crystal	space group	system	functional	remark	V/N [Å3/atom]	experiment
AlAuSe$_{2}$	#160	-	r2SCAN	-	25.8	-
VTi2Si3C6	P3m1	at 6 GPa	PET-OMat-S (machine-learned potential)	-	11.3	-
Al$_{4}$Mn$_{3}$PdY$_{2}$	#115	-	PET-OMat-S (machine-learned potential)	doubtful: it relaxed to a cell whose proportions differ from the given one's by over 8%	18.1	-
ordered Cd$_{0.125}$Zn$_{0.875}$O	#156	-	PBEsol	-	12.3	-
C$_{2}$InZr$_{3}$	#194	-	PET-OMat-S (machine-learned potential)	-	16.7	-
BeCdHgSe$_{3}$	#156	-	PBEsol	-	24.5	-
orthorhombic GeS	#62	-	rev-vdW-DF2	-	20.9	volume = 20.48 Å³/atom (diffraction)
BGaN$_{2}$	#156	-	PET-MAD-S 1.6 (machine-learned potential)	-	8.6	-
BrFSn	#12	-	rev-vdW-DF2	-	26.3	-
Ti4AlGeC2	P-6m2	-	mBEEF	-	13.4	-
Cu$_{3}$PS$_{4}$	#215	-	GAM	-	18.4	Cu3PS4 (Pmn21): volume = 17.52 Å³/atom (diffraction)
AuCl$_{6}$Cs$_{2}$H	#139	-	PBEsol	-	27.8	-